Computed values

PBE predicts that trigonal CaCd$_{2}$P$_{2}$ (space group P$\bar{3}$m1, #164) has a calculated energy band gap of 0.87 eV. In experiments on CaCd2P2 (P-3m1), the band gap is 1.58 eV (powder, photoluminescence). rVV10 gives the (001) surface of fcc palladium (3.9-Å-thick slab) a calculated energy band gap of 0.00 eV. In the lab, bulk Pd (Fm-3m) shows a band gap of 0 eV (a metal, no gap). r²SCAN predicts that the (11-20) surface of TiAl4 (space group R-3m) (7.3 Å film) has a calculated energy band gap of 0.00 eV. HSE06 gives ScBiAl2O6 (space group P42/mcm) a calculated energy band gap of 3.63 eV. HSE06@PBE predicts that the (100) surface of Li2CaGeO4 (space group I-42m) (5.1 Å film) has a calculated energy band gap of 5.17 eV. PBE gives the (100) surface of monoclinic GeSiN$_{2}$O (space group P2$_{1}$, #4) (4.8-Å-thick slab) a calculated energy band gap of 2.80 eV. LDA gives a (11$\bar{2}$0)-oriented film of ordered Ga$_{0.5}$Al$_{0.5}$As (~8 Å thick ({110} of the parent cubic lattice), outermost As replaced by P) a calculated energy band gap of 1.10 eV. HSE06@PBE predicts that the (100) surface of orthorhombic ordered In$_{0.5}$Ga$_{0.5}$S (space group Pmn2$_{1}$, #31) (7.5-Å-thick slab) has a calculated energy band gap of 2.13 eV.